PET-MAD-S 1.6 (machine-learned potential) gives SrPbTi2S6 (P4/mmm) a cell volume per atom of 21.7 A^3/atom.
PBE gives trigonal HfVSe4 (P-3m1, #164) ((0001) in-plane biaxial strain of +1%) an electronic density of states near the Fermi level (within about 0.4 eV) of 0.455 states/eV per atom, a spin polarization ratio near the Fermi energy of 67.16 % and a largest local magnetic moment (spin contribution) of 1.604 μ_B.
GLLB-SC gives monoclinic Ga3AlP3As (Cm, #8) ((010) in-plane biaxial strain of +3%) a calculated lowest direct band-gap energy E_dir of 1.923 eV.
PBE gives monoclinic Ni2Cu3 (C2/m, #12) ((001) in-plane biaxial strain of -2.4%) a unit cell dimension a of 7.765 Å, a unit cell dimension b of 3.505 Å, a unit cell dimension c of 5.597 Å, a crystallographic density Dx of 9.123 g cm⁻³, a nearest-neighbor distance averaged over all atoms of 2.464 Å and a smallest first-neighbour distance of copper of 2.470 Å.
GW (G0W0@PBE) predicts that wurtzite aluminum nitride (P63mc, #186) ((0001) in-plane biaxial strain of +2.4%) has a calculated lowest direct band-gap energy E_dir of 5.280 eV. Measurements on unstrained AlN (2H, P63mc) find a band gap of 6.2 eV (direct).
HSE06@PBE predicts that PbSnO3 (Pm-3m) (on the lattice of BaSnO3) has a calculated lowest direct band-gap energy E_dir of 3.136 eV. In experiments on unstrained PbSnO3 (Fd-3m), the band gap is 2.8 eV (powder, UV-vis diffuse reflectance).
PBEsol predicts that orthorhombic In5Al3N8 (Cmm2, #35) has a cell volume per atom of 13.4 A^3/atom.
PET-OMat-S (machine-learned potential) predicts that trigonal NaKNbSe2 (P3m1, #156) has a formation energy of -0.65 eV atom⁻¹.
r2SCAN+D3(BJ) predicts that monoclinic Sn3S4Se2 (Cm, #8) ((001) in-plane biaxial strain of -1.5%) has a mh* (harmonic average over directions) of 0.639 m0, a strain energy Es of 5.465 meV/atom and a mean in-plane normal stress in the tension-positive convention of -2.451 GPa.
PET-OMat-S (machine-learned potential) predicts that hexagonal NiPt (P-6m2, #187) (uniaxially strained by +2.4% along [0001]) has a cell volume per atom of 13.7 A^3/atom.
PBE predicts that Zr3PtS8 (R-3m) (-2% biaxial strain in the (11-20) plane) has an εzz (z normal to the (11-20) plane) of 1.125 %.
PBE predicts that gamma-iron disilicide has a crystallographic density Dx of 4.758 g cm⁻³, a nearest-neighbor distance averaged over all atoms of 2.333 Å, a unit cell dimension a of 5.388 Å and a minimum distance from Fe to any other atom of 2.333 Å. In the lab, FeSi2 (Fm-3m) shows a = 5.43 Å (γ, cubic CaF2 type, metastable phase). In the lab, FeSi2 (Cmce) shows a density of 4.9 g/cm³ (300 K).